DFT results

formula  space group  case  theory  remark  result  expt.
rhombohedral MgBi<sub>2</sub>TiO<sub>6</sub>  R-3  -  revPBE  -  lowest zone-centre optic mode frequency (negative when imaginary) -48.85 cm-1  -
rhombohedral CoNiSi<sub>4</sub>  R-3m  -  optB86b-vdW  -  average DOS within approximately ±0.2 eV of the Fermi level 0.179 states/eV per atom  -
tetragonal CrNbF<sub>6</sub>  I4/mmm  biaxial ε<sub>∥</sub> = +3%, (001) plane  PBE+U  -  largest atomic spin magnetic moment 3.621 μ_B; ΔE vs. the undeformed cell 20.12 meV atom⁻¹; average of the two in-plane principal stresses (tension taken as positive) 5.579 GPa  -
CaSn2Sb2  P-3m1  -  GGA-PBE  -  cell volume per atom 33.4 Å3/atom  -
monoclinic In<sub>2</sub>BAlN<sub>4</sub>  Pm  -  PET-OMat-S (machine-learned potential)  -  cell volume per atom 12.1 Å3/atom  -
NbAlN2  P-3m1  +1.2% biaxial strain in the (0001) plane  MACE-MPA-0 (machine-learned potential)  -  cell volume per atom 10.1 Å3/atom  -
TiCuAl2  Imm2  -  GGA-PBE  -  d<sub>max</sub> from Cu to its first coordination shell 2.889 Å  -
monoclinic TiO<sub>2</sub>  P2<sub>1</sub>/c  at the lattice parameters of HfO<sub>2</sub>  HSE06 hybrid DFT  doubtful: a control may not isolate what it is meant to, or may not be quite as described  calculated E<sub>g</sub> (direct) 4.258 eV  unstrained TiO2 (anatase, I41/amd): smallest direct gap 3.98 eV (experiment quoted from earlier work)
aluminium trichloride  C2/m, No. 12  2 GPa  MACE-MPA-0+D3(BJ) (machine-learned potential)  -  cell volume per atom 21.0 Å3/atom  AlCl3 (C2/m) at ambient pressure: volume 22.09 Å³/atom (diffraction)
orthorhombic SnWO<sub>5</sub>  Pmn2<sub>1</sub>  biaxial ε<sub>∥</sub> = -1%, (001) plane  vdW-DF2  -  CBM effective mass 0.63 mₑ  -
La2S2Te  I4/mmm  at 6 GPa  GGA-PBEsol  -  a-axis length 4.378 Å; unit cell dimension c 13.44 Å; density 6.052 g/cc; average nearest-neighbor distance 2.872 Å; shortest S nearest-neighbour distance 2.696 Å; d<sub>max</sub> from S to its first coordination shell 2.696 Å  -
cubic Li<sub>5</sub>BiO  F-43m  at 2 GPa  GGA-PBEsol  -  a-axis length 7.626 Å; density 3.889 g/cc; average nearest-neighbor distance 2.100 Å; shortest Li nearest-neighbour distance 1.675 Å; d<sub>max</sub> from Li to its first coordination shell 3.302 Å; change in cell volume -7.046 %  -
trigonal GaAl<sub>2</sub>B<sub>3</sub>N<sub>6</sub>  P3m1  -  r2SCAN meta-GGA  -  E<sub>form</sub> -0.92 eV atom⁻¹  -
Ge3Si  P-6m2  +3% uniaxial strain along [0001], other dimensions held  Tersoff (force field)  -  ΔE vs. the undeformed cell 9.862 meV atom⁻¹; stress along the uniaxial loading direction (positive for tension) 4.745 GPa  -
BaSrTi2O6  Fm-3m  +1% uniaxial strain along [110]  PET-OMAD-S (machine-learned potential)  -  cell volume per atom 12.2 Å3/atom  -
cubic MgAg<sub>2</sub>Al  Fm-3m  -  GGA-PBE  -  density 6.394 g/cc; average nearest-neighbor distance 2.824 Å; a-axis length 6.522 Å; average Al-site bond length (8 nearest neighbors) 2.824 Å  -